Calculated properties

Li₂Ca₅Si₄S₈ (P3̄m1) was studied in an independent-particle absorption spectrum (r2SCAN+rVV10, shifted to HSE06's gap), where its calculated energy of the absorption threshold above the fundamental gap equals 0.01 eV, its refractive-index anisotropy at 589 nm equals 0.067 and its real part of the complex refractive index at 589 nm equals 2.53.
Within r2SCAN meta-GGA, MgAlB₄ (P6/mmm) is found to have a current spin polarization (I_maj − I_min)/(I_maj + I_min) of 0.00 %, a lowest intraband plasma frequency over all polarization directions of 5.43 eV, a largest principal plasma frequency of 6.64 eV, a product of bulk resistivity and electron mean free path of 15.2 10⁻¹⁶ Ω m², a best-axis resistivity scaling figure of merit ρ0 × λ of 14.0 10⁻¹⁶ Ω m² and a resistivity × electron MFP, worst axis of 18.4 10⁻¹⁶ Ω m².
Within r2SCAN+rVV10, Er₂GaSi (Pmc2₁) is found to have a Drude plasma energy (maximum over directions) of 4.73 eV and a plasma frequency ratio (largest/intermediate) of 2.0.
Within HSE06 hybrid DFT, hexagonal gallium phosphide (temperature: 300) is found to have a κL along the highest-κL direction (BTE, HSE06, 300 K) of 116.55 W/mK, a κL,avg (300 K, isotopically pure, BTE, HSE06) of 126.12 W/mK, a 4-phonon scattering normalised by total scattering for heat-transporting modes at 300 K (phonon Boltzmann equation, HSE06 hybrid DFT) of 19.6 %, a thermal-conductivity-weighted median phonon mean free path at 300 K from HSE06 BTE calculations of 1199.0 nm, a lattice thermal conductivity along the a axis at 300 K from the Boltzmann transport equation with HSE06 of 116.55 W/mK and a κL along b at 300 K (BTE, HSE06) of 116.55 W/mK. When GaP (F-43m) is measured, the thermal conductivity is 77 W/(m K) (300 K, handbook value).
In₈As₂Se₉ (P3) was studied in r2SCAN+rVV10, where its calculated minimum direct energy gap equals 0.51 eV.
the (201) Zr₄N₅ surface (C2/m) was studied in GGA-PBEsol, where its work function Φ equals 3.47 eV.
Within HSE06 hybrid DFT, ScWB₄ (Pbam) is found to have a magnetization M of 0.00 Bohr magnetons per atom.
SrHfV₂WO₁₁ (Cc) was studied in r2SCAN meta-GGA, where its mean atomic volume equals 14.9 Å³/atom.
Li₂TiMoO₆ (R3) was studied in r2SCAN meta-GGA, where its formation energy equals -2.57 eV per atom.
Within Meep, on r2SCAN+rVV10 with the gap of HSE06, Sb₄TeSe₅ (R3m) is found to have an ER of the wire-grid polarizer (WGP) at 365 nm of 36.5 dB and a wire-grid transmission for the passed polarisation at 365 nm of 71 %.
TlAl3Te5 (P213) was studied in r2SCAN meta-GGA, where its lattice thermal conductivity κa at 300 K from r2SCAN BTE calculations equals 0.52 W/mK, its κph(300 K) parallel to b from the Peierls–Boltzmann equation at the r²SCAN level equals 0.52 W/mK, its lattice thermal conductivity along [001] at 300 K obtained by solving the BTE with r2SCAN force constants equals 0.52 W/mK, its MFP below which phonons contribute 50% of κ_lat at 300 K (r²SCAN, BTE) equals 27.5 nm, its r2SCAN-BTE orientationally averaged lattice thermal conductivity at 300 K in the isotopically pure limit equals 0.53 W/mK and its fractional four-phonon contribution to the inverse lifetime of heat-carrying phonons at 300 K from Boltzmann transport theory at the r2SCAN level equals 10.3 %.
Within Meep, on r2SCAN+U with the gap of HSE06, FeTi3Nb2O12 (Cmmm) (gap: HSE06, wavelength: 276, period: 111, width: 33, height: 167) is found to have an ER of the wire-grid polarizer (WGP) at 276 nm of 41.0 dB and a wire-grid transmission for the passed polarisation at 276 nm of 42 %.
Within r2SCAN meta-GGA, TiSnO₃ (I4) is found to have a magnetization M of 0.00 Bohr magnetons per atom.
NbV₃O₁₀ (P2₁) was studied in Meep, on r2SCAN+U with the gap of HSE06, where its ER of the wire-grid polarizer (WGP) at 248 nm equals 36.2 dB and its wire-grid transmission for the passed polarisation at 248 nm equals 44 %.
TiGeVO₆ (P4̄2₁m) was studied in Meep, on r2SCAN+U with the gap of HSE06, where its ER of the wire-grid polarizer (WGP) at 193 nm equals 38.6 dB and its wire-grid transmission for the passed polarisation at 193 nm equals 28 %.
chromium(II) chloride (Pnnm) was studied in r2SCAN meta-GGA, where its ρ equals 2.93 g/cm3, its ΔE vs. competing phases equals -44 meV per atom and its atomization energy per atom equals 3.43 eV per atom. In experiments on it, the density is 2.88 g/cm³ (298 K) and the cohesive energy is 3.58 eV per atom (heats of formation).
AuCdZn2 (Cmcm) was studied in GGA-PBEsol, where its ρ equals 11.29 g/cm3, its ΔE vs. competing phases equals 48 meV per atom and its N(EF) equals 0.23 per eV per atom.
VFe₃ (Fm3̄m) was studied in r2SCAN meta-GGA, where its formation energy equals -0.10 eV per atom.
BaCu2SnTe2Se2 (P3121) (temperature: 300) was studied in derived from AMSET without the carriers' screening of phonons (r2SCAN's bands fitted to HSE06's, with spin-orbit coupling), and from the phonons' Boltzmann equation (r2SCAN+rVV10), where its n-type zT_max at 600 K with κ_lat extrapolated from 300 K equals 0.95.
InGe₂As (Pmm2) was studied in HSE06 hybrid DFT, where its calculated E_gap equals 0.32 eV.
Within r2SCAN meta-GGA, Co₂AlSi₂ (P4̄c2) is found to have a ρ of 5.42 g/cm3, a ΔE vs. competing phases of 253 meV per atom, an atomization energy per atom of 4.71 eV per atom and a N(EF) of 0.29 per eV per atom.
In₃Sn (Pm3̄m) was studied in r2SCAN meta-GGA, where its magnetization M equals 0.00 Bohr magnetons per atom.
beta-silicon nitride was studied in r2SCAN meta-GGA, where its magnetization M equals 0.00 Bohr magnetons per atom.
scandium tungstate (Pbcn) was studied in r2SCAN meta-GGA, where its ρ equals 4.43 g/cm3, its ΔE vs. competing phases equals -8 meV per atom and its atomization energy per atom equals 6.68 eV per atom. Measurements on it find a density of 4.49 g/cm³.
Within r2SCAN meta-GGA, K3LiGeO4 (P21/c) (temperature: 300) is found to have a fractional four-phonon contribution to the inverse lifetime of heat-carrying phonons at 300 K from Boltzmann transport theory at the r2SCAN level of 19.0 % and a MFP below which phonons contribute 50% of κ_lat at 300 K (r²SCAN, BTE) of 5.1 nm.
the (010) Ti₂GeO₆ surface (Pbcn) was studied in r2SCAN meta-GGA, where its surface energy σ equals 1.15 J m-2.
Within HSE06 hybrid DFT, CuAu₂TaTe₄ (P3₁) is found to have a calculated minimum direct energy gap of 1.88 eV.
ScZr2Pd (Cmcm) was studied in r2SCAN meta-GGA, where its magnetization M equals 0.00 Bohr magnetons per atom.
Ag₉Zn₂Si₂ (I4̄3m) was studied in r2SCAN meta-GGA, where its bulk elastic modulus equals 99 GPa.
Within r2SCAN meta-GGA, LiSc₃O₃ (Pm3̄m) is found to have an intermediate-to-maximum principal plasma frequency ratio of 1, a solar absorptivity of a planar surface of 63 %, a daylight transmittance at a film thickness of 200 nm of 0.00 %, a −ε1/ε2 at 555 nm of 0.00, a reflectance R at λ = 555 nm of 33 % and a reflectivity difference ΔR between polarisations at λ = 555 nm of 0 points.
Within Meep, on r2SCAN, Bi₂Nb₉O₇ (I4mm) (gap: HSE06) is found to have a mask-induced best-focus difference between two pitches of 9.2 nm and a contrast for dense lines and spaces on the mask of 93.9 %.
YbSe₂ (Pa3̄) was studied in r2SCAN meta-GGA, where its mean atomic volume equals 27.2 Å³/atom.